First-principles data

Q: What does TM give for tetragonal Pt$_2$Hf [I4/mmm]?
A: The electronic density of states near the Fermi level (within about 0.2 eV) is 0.580 states/eV per atom and the average band velocity magnitude at E$_F$ is 4.241 10⁵ m/s.

Q: What does DFT (LDA) give for tetragonal VZrTi$_2$Ge$_2$ [P$\bar{4}$m2] (-1.5% isotropic strain within the (001) plane)?
A: The electronic density of states near the Fermi level (within about 0.2 eV) is 0.805 states/eV per atom.

Task: estimate the SG4 result for orthorhombic VW$_2$Si$_2$Ge [Cmmm] (lattice fixed to that of Ti$_2$VSi$_2$Ge).
Answer: electronic density of states near the Fermi level (within about 0.2 eV) 0.658 states/eV per atom

Q: What does BEEF-vdW give for SrAl [P63/mmc] (remark: doubtful)?
A: The electronic density of states near the Fermi level (within about 0.2 eV) is 0.513 states/eV per atom.

Task: estimate the MS-PBEl result for TaNb2W3 [Amm2].
Answer: electronic density of states near the Fermi level (within about 0.2 eV) 0.653 states/eV per atom

Task: estimate the hybrid DFT (HSE06) result for cubic TaC.
Answer: electronic density of states near the Fermi level (within about 0.2 eV) 0.258 states/eV per atom and average band velocity magnitude at E$_F$ 11.70 10⁵ m/s

Q: What does MS-PBEl give for WNi4 [I4/m]?
A: The electronic density of states near the Fermi level (within about 0.2 eV) is 0.919 states/eV per atom.

Q: What does DFT-PBEsol give for orthorhombic TaB$_2$ [Pmmn]?
A: The electronic density of states near the Fermi level (within about 0.2 eV) is 0.489 states/eV per atom, the modulus of rigidity (Hill average) is 155.0 GPa, the VRH Young's modulus is 387.9 GPa, the polarization-averaged intraband plasma energy is 4.645 eV, the ⟨ρλ⟩ (orientational average) is 10.52 10⁻¹⁶ Ω m² and the Poisson's ratio (Voigt–Reuss–Hill average) is 0.251.
Experiment gives TaB2 (P6/mmm) a shear modulus of 228 GPa (powder) and a Young's modulus of 478 GPa (ceramic, 298 K, extrapolated to zero porosity).

Q: What does DFT (LDA) give for tetragonal ordered CuS$_{0.5}$Te$_{0.5}$ [P$\bar{4}$m2] (+2.4% (100) biaxial strain, out-of-plane dimension fixed)?
A: The electronic density of states near the Fermi level (within about 0.2 eV) is 0.680 states/eV per atom, the average band velocity magnitude at E$_F$ is 4.377 10⁵ m/s, the E(ε) − E(0) is 13.91 meV/atom and the mean biaxial stress (tension positive) is 4.159 GPa.

Q: What does DFT-PBEsol give for tetragonal ordered In$_{0.2}$Ga$_{0.8}$Bi [I$\bar{4}$m2]?
A: The electronic density of states near the Fermi level (within about 0.2 eV) is 0.129 states/eV per atom, the modulus of rigidity (Hill average) is 17.46 GPa, the VRH Young's modulus is 45.78 GPa, the elastic constant C$_{11}$ is 65.40 GPa, the elastic constant C$_{12}$ is 23.40 GPa and the elastic constant C$_{13}$ is 32.30 GPa.

Q: What does hybrid DFT (HSE06) give for monoclinic ScYC [P2/m] ([010] axis strained uniaxially by +2.4%)?
A: The electronic density of states near the Fermi level (within about 0.2 eV) is 0.432 states/eV per atom, the E(ε) − E(0) is 5.771 meV/atom and the uniaxial tensile stress (negative in compression) is 3.878 GPa.

Q: What does hybrid DFT (HSE06) give for orthorhombic AlVNb [Imma]?
A: The electronic density of states near the Fermi level (within about 0.2 eV) is 0.602 states/eV per atom.

Task: estimate the PBEsol+SOC result for Pd2AgAl [P4/mmm].
Answer: electronic density of states near the Fermi level (within about 0.2 eV) 0.304 states/eV per atom and average band velocity magnitude at E$_F$ 8.585 10⁵ m/s

Task: estimate the MS0 result for tetragonal In$_2$Ni$_3$W [P4/mmm].
Answer: electronic density of states near the Fermi level (within about 0.2 eV) 0.660 states/eV per atom

Task: estimate the DFT (r2SCAN) result for trigonal Ag$_2$Pd$_2$MgBa [P$\bar{3}$m1].
Answer: electronic density of states near the Fermi level (within about 0.2 eV) 0.383 states/eV per atom

Task: estimate the HSE06+D3(BJ) result for trigonal Pt$_2$ZrSe$_6$ [P$\bar{3}$m1] (at a pressure of 8 GPa).
Answer: electronic density of states near the Fermi level (within about 0.2 eV) 0.113 states/eV per atom

Task: estimate the TPSS result for CaCdGe [P4/nmm] (on the lattice of CaMgGe).
Answer: electronic density of states near the Fermi level (within about 0.2 eV) 0.207 states/eV per atom

Task: estimate the revTPSS result for tetragonal Al$_4$Rh$_3$Ru [P4/mmm].
Answer: electronic density of states near the Fermi level (within about 0.2 eV) 0.215 states/eV per atom

Task: estimate the hybrid DFT (HSE06) result for cubic AgZr$_3$ [Pm$\bar{3}$n] (lattice fixed to that of Zr$_3$Zn).
Answer: electronic density of states near the Fermi level (within about 0.2 eV) 0.829 states/eV per atom

Q: What does mBEEF give for C15 V$_2$Ta ([110] axis strained uniaxially by -3%)?
A: The electronic density of states near the Fermi level (within about 0.2 eV) is 1.325 states/eV per atom, the E(ε) − E(0) is 3.753 meV/atom and the uniaxial tensile stress (negative in compression) is -3.676 GPa.

Q: What does OFR2 give for cubic W$_2$VNb [Fm$\bar{3}$m]?
A: The electronic density of states near the Fermi level (within about 0.2 eV) is 0.756 states/eV per atom and the average band velocity magnitude at E$_F$ is 6.021 10⁵ m/s.

Q: What does DFT (r2SCAN) give for hexagonal ordered In$_{0.875}$Al$_{0.125}$ [P$\bar{6}$m2]?
A: The electronic density of states near the Fermi level (within about 0.2 eV) is 0.435 states/eV per atom.

Task: estimate the N12 result for rhombohedral ordered Ge$_{0.625}$Sn$_{0.375}$ [R3m].
Answer: electronic density of states near the Fermi level (within about 0.2 eV) 0.075 states/eV per atom

Q: What does DFT-PBEsol give for tetragonal In$_5$Li [P4/mmm]?
A: The electronic density of states near the Fermi level (within about 0.2 eV) is 0.456 states/eV per atom.

Task: estimate the r2SCAN+SOC result for orthorhombic Pd$_3$Pt [Pmm2].
Answer: electronic density of states near the Fermi level (within about 0.2 eV) 1.862 states/eV per atom and average band velocity magnitude at E$_F$ 2.202 10⁵ m/s

Task: estimate the revTPSS result for tetragonal RhRuCa$_2$Ge$_2$ [P$\bar{4}$m2].
Answer: electronic density of states near the Fermi level (within about 0.2 eV) 0.499 states/eV per atom

Task: estimate the HISS result for cubic FeCa$_4$ [Pm$\bar{3}$m] (lattice fixed to that of Ca$_4$Pt) (remark: doubtful: the run may have ended in a false, metastable or unconverged electronic or spin state).
Answer: electronic density of states near the Fermi level (within about 0.2 eV) 0.655 states/eV per atom, spin polarization P close to the Fermi level -11.76 % and maximum spin magnetic moment on a single atom 2.971 μB

Task: estimate the hybrid DFT (HSE06) result for tetragonal Ni$_2$YB$_2$C [I4/mmm] (+1.2% isotropic strain within the (100) plane).
Answer: electronic density of states near the Fermi level (within about 0.2 eV) 0.413 states/eV per atom

Task: estimate the hybrid DFT (HSE06) result for tetragonal GaAlPt$_5$ [P4/mmm].
Answer: electronic density of states near the Fermi level (within about 0.2 eV) 0.530 states/eV per atom

Task: estimate the HISS result for tetragonal RhTi$_2$ [I4/mmm] (remark: doubtful: the average over energy may be far from the value at the Fermi level itself, and can even change the other way).
Answer: electronic density of states near the Fermi level (within about 0.2 eV) 0.320 states/eV per atom

Task: estimate the WC result for tetragonal Ru$_5$CoTa$_2$ [I4/mmm] (at a pressure of 6 GPa).
Answer: electronic density of states near the Fermi level (within about 0.2 eV) 1.079 states/eV per atom

Task: estimate the DFT (r2SCAN) result for cubic GaIrHfMg [F$\bar{4}$3m].
Answer: electronic density of states near the Fermi level (within about 0.2 eV) 0.392 states/eV per atom and average band velocity magnitude at E$_F$ 4.716 10⁵ m/s